[r²SCAN+D3(BJ)] MgNb2O6 in Amm2: formation enthalpy = -2.8 eV atom⁻¹ [measured: MgNb2O6 (Pbcn): formation enthalpy -2576 kJ/mol (powder, DSC heat of reaction of MgO with Nb2O5)]
[PET-OMat-S (machine-learned potential)] trigonal C₆NbSi₅ in P3m1, trigonal: Hill-averaged shear modulus GH = 116.7 GPa, Young's modulus (Voigt–Reuss–Hill average) = 293.0 GPa, C11 = 412.3 GPa, C12 = 97.75 GPa, C13 = 79.92 GPa, C33 = 457.1 GPa
[HSE06+D3] orthorhombic S₂Si, ε_[100] = -3%, uniaxial: computed Eg = 4.0 eV
[SCAN] tetragonal AuNiTi₂ in P4mm, tetragonal: DOS within ~0.2 eV of EF = 0.740 states/eV per atom, avg. Fermi velocity vF = 2.928 10⁵ m/s
[r2SCAN] Al3InS4Se2 in Cm (remark: doubtful): hole conductivity effective mass (directional harmonic mean) = 2.183 m_e
[SevenNet-l3i5 (machine-learned potential)] monoclinic Mo₃Ni₂ in C2/m, monoclinic: min. optical phonon freq. at Γ (imag. as negative) = 85.70 cm^-1
[PBEsol] NbTaC2 in P4mm (remark: without LO-TO splitting): highest-frequency Γ mode without LO–TO splitting = 647 cm^-1
[PET-MAD-S 1.6 (machine-learned potential)] trigonal Al₂CF₂ in P-3m1, trigonal: min. optical phonon freq. at Γ (imag. as negative) = 145.2 cm^-1
[MACE-MPA-0 (machine-learned potential)] orthorhombic ErO₄W in Cmmm, orthorhombic: average volume per atom = 13 Å³ per atom
[PET-MAD-S 1.6 (machine-learned potential)] monoclinic AlAs₃BIn in Cm, monoclinic: formation enthalpy = -0.2 eV atom⁻¹
[r²SCAN+D3(BJ)-ATM] monoclinic Ag₃Al₂SnSr₆ in C2, monoclinic: average volume per atom = 33 Å³ per atom
[PBEsol] tetragonal MgSe in P4₂/mnm, tetragonal, +3.38% [001]/[110] shear strain: min. optical phonon freq. at Γ (imag. as negative) = 22.62 cm^-1, lattice thermal conductivity (κxx + κyy + κzz)/3 at room temperature = 5.926 W m⁻¹ K⁻¹, in-plane (⊥ c) lattice thermal conductivity at room temperature = 5.363 W m⁻¹ K⁻¹, c-axis κ_lat at room temperature = 7.053 W m⁻¹ K⁻¹, isotropic average of the lattice thermal conductivity tensor at room temperature in the absence of isotopic disorder = 6.100 W m⁻¹ K⁻¹
[OFR2] tetragonal HfP₂ in P4/nmm, tetragonal: average volume per atom = 16 Å³ per atom
[DD-RSH-CAM+SOC] tetragonal Br₄ClCs₂ITi in I4mm, tetragonal: computed Eg = 3.4 eV
[HSE06] tetragonal Co₃Fe₂Ni in P4mm, tetragonal: average volume per atom = 12 Å³ per atom
[vdW-DF2] hexagonal AsCaPt in P-6m2, hexagonal: average volume per atom = 23 Å³ per atom
[HSE06] rhombohedral BiLu₂O₆Sc in R3, rhombohedral: computed min. direct gap = 4.160 eV, hole conductivity effective mass (directional harmonic mean) = 9.160 m_e
[PET-OMat-S (machine-learned potential)] cubic Al₃BN₄ in P-43m, cubic, +0.5% (110) biaxial strain: average volume per atom = 9 Å³ per atom
[r2SCAN] orthorhombic Pd₃Sn in Pmmn, orthorhombic, in the Cu₃Sn lattice: average nearest-neighbour interatomic distance = 2.647 angstrom, average distance from the Pd site to its 12 nearest neighbors = 2.709 angstrom
[PBEsol] ZnSnF6 in R-3, +1.5% biaxial strain in the (0001) plane: average volume per atom = 14 Å³ per atom [measured: unstrained ZnSnF6 (R-3): volume 13.55 Å³/atom (diffraction)]
[SevenNet-l3i5 (machine-learned potential)] tetragonal Pt₅Ti₃ in P4/mmm, tetragonal: average volume per atom = 16 Å³ per atom [measured: Pt5Ti3 (Ibam): volume 15.21 Å³/atom (diffraction)]
[HSE06+D3(BJ)] rhombohedral Se₂Ta in R-3m, rhombohedral: average volume per atom = 21 Å³ per atom [measured: Se2Ta (P63/mmc): volume 21.58 Å³/atom (diffraction)]
[r2SCAN] trigonal Ca₂P₂Sr in P-3m1, trigonal: frequency of the highest optical mode at Γ in the computed cell = 273.1 cm^-1
[r2SCAN] Hg2Zn2Se3Te in Cm, +2.4% biaxial strain in the (001) plane: a-axis lattice constant = 14.51 angstrom, lattice parameter b = 4.367 angstrom, unit-cell edge length c = 7.209 angstrom, ρ = 6.664 g/cm3, average nearest-neighbour interatomic distance = 2.545 angstrom, smallest first-neighbour distance of selenium = 2.451 angstrom
[HSE06] rhombohedral AlCuYZn in R3m, rhombohedral, in the CaCuZnAl lattice: computed Eg = 0.0 eV
[HSE06] tetragonal Ge₄HfNi₂V in P4mm, tetragonal, in the HfTiNi₂Ge₄ lattice (remark: doubtful: the cells may be in different spin or electronic states, so their differences needn't come from the stated change): DOS within ~0.2 eV of EF = 0.322 states/eV per atom
[PET-OMAD-S (machine-learned potential)] monoclinic AlLaSSe in Pm, monoclinic (remark: without LO-TO splitting): highest-frequency Γ mode without LO–TO splitting = 294 cm^-1
[PBEsol] hexagonal GaGe₅ in P-6m2, hexagonal: formation enthalpy = 0.2 eV atom⁻¹
[r²SCAN0] orthorhombic Ag₂O₃ in Fdd2, orthorhombic, -2% (100) biaxial strain: computed min. direct gap = 3.111 eV, energy relative to the unstrained structure = 6.538 meV atom⁻¹, average in-plane normal stress (+ tensile, − compressive) = -4.347 GPa
[optB88-vdW] Nb6CN2 in P-31m: average volume per atom = 14 Å³ per atom
[r²SCAN+D3(BJ)] trigonal Hf₅S₃Se₅Te₂ in P3m1, trigonal, +1.5% (0001) biaxial strain: DOS within ~0.4 eV of EF = 0.180 states/eV per atom, energy relative to the unstrained structure = 4.924 meV atom⁻¹, average in-plane normal stress (+ tensile, − compressive) = 1.990 GPa
[rSCAN] rhombohedral Bi₂S₃ in R-3c, rhombohedral, ε_[0001] = +0.8%, uniaxial: computed min. direct gap = 1.522 eV [measured: Bi2S3 (Pnma): smallest direct gap 1.7 eV (electrodeposited film)]